Formula & Space group & Case & Theory & Remark & Result & expt. \\
\hline
tetragonal SbGaO2Se & P4mm & +1.5% biaxial strain in the (001) plane & DFT-HSE06 & - & onset of strong absorption (10 per μm) 3.008 eV; reflectance at 589 nm 24.43 %; refractive index at 589 nm 2.955; extinction coefficient at 589 nm 0.000; refractive index at 193 nm 1.948; extinction coefficient at 193 nm 1.857 & - \\
hexagonal Mg2CdBN3 & P63/mmc & - & DFT-HSE06 & - & calculated band gap 0.71 eV & - \\
tetragonal Sr2HfNbSe6 & P4/mmm & - & DFT-PBEsol & - & volume 26.4 Å³ per atom & - \\
Pb3Ge12Si & R3m & - & DFT-r2SCAN & - & formation energy 0.16 eV per atom & - \\
monoclinic ordered Ba0.5Sr0.5In2O4 & Pm & at 12 GPa & DFT-r2SCAN & - & hole mass (harmonic mean over directions) 1.390 m_e & - \\
Hf4ScGaN2 & P-6m2 & - & PET-OMat-S (machine-learned potential) & - & lowest optical phonon at the zone centre (negative if imaginary) 44.46 cm⁻¹ & - \\
orthorhombic CsAg2CdF5 & Immm & - & DFT (LDA) & - & formation energy -1.80 eV per atom & - \\
CuGa4AlTe8 & P-42m & - & TASK & doubtful & electron effective mass 0.22 electron masses & - \\
hexagonal BaHSeBr & P63mc & - & AM05 & - & lowest optical phonon at the zone centre (negative if imaginary) 33.14 cm⁻¹ & - \\
Ca2IrZnO6 & R3 & - & MACE-MPA-0 (machine-learned potential) & - & lowest optical phonon at the zone centre (negative if imaginary) 109.4 cm⁻¹ & - \\
tetragonal MgCoO2 & P4/mmm & - & MACE-MPA-0 (machine-learned potential) & not the ground state & volume 10.0 Å³ per atom & - \\
orthorhombic TaWIrCo5 & Amm2 & - & DFT (LDA) & doubtful: it includes the strain energy of another functional's geometry & formation energy -0.30 eV per atom & - \\
monoclinic Te3Se4 & C2/m & at 3 GPa & r2SCAN+D3(BJ) & - & lattice constant a 12.24 Å; lattice constant b 3.840 Å; lattice constant c 8.727 Å; density 6.072 g/cm³; mean distance to the nearest neighbour 2.694 Å; shortest distance from Se to its first shell of neighbours 2.526 Å & - \\
Hf2FeCo6 & C2/m & +1% biaxial strain in the (010) plane & DFT-PBEsol & - & magnetic moment 0.87 μB per atom & - \\
tetragonal CaNbNO2 & I4/mcm & - & DFT (LDA) & - & calculated band gap 0.50 eV & CaNbNO2 (alloy, Pnma): band gap = 2.1 eV (optical absorption edge) \\
Fe3Sn & Pm-3n & - & v2-sregTM & - & magnetic moment 1.95 μB per atom & Fe3Sn (P63/mmc): saturation moment per atom = 1.7 μB (single crystal, 2 K, SQUID magnetometry) \\
trigonal ZrSe2O6 & P-3m1 & - & DFT-r2SCAN & - & hole mass (harmonic mean over directions) 1.949 m_e & - \\
triclinic MgGe2O5 & P-1 & - & DFT-r2SCAN & - & hole mass (harmonic mean over directions) 2.844 m_e & - \\
orthorhombic Ba3Sr5Mg & Imm2 & - & MS1 & - & density of states within about 0.2 eV of the Fermi level 1.052 states/eV per atom & - \\
NiAg2In3 & P3m1 & - & SevenNet-l3i5 (machine-learned potential) & - & formation energy 0.12 eV per atom & - \\
Pt3AgNi4 & P2/m & - & TASK & - & density of states within about 0.2 eV of the Fermi level 0.885 states/eV per atom; spin polarisation near the Fermi level -65.97 %; largest spin moment on one atom 0.920 μB & - \\
hexagonal BaCaPH & P63mc & - & DFT-r2SCAN & - & bulk modulus 35 GPa & - \\
rhombohedral Pd2Te3 & R-3 & - & DFT-r2SCAN & - & lattice constant a 7.102 Å; lattice constant c 16.83 Å; density 8.072 g/cm³; mean distance to the nearest neighbour 2.718 Å & - \\
tetragonal TaPt2Al3 & P4/mmm & - & DFT-r2SCAN & - & calculated band gap 0.00 eV & - \\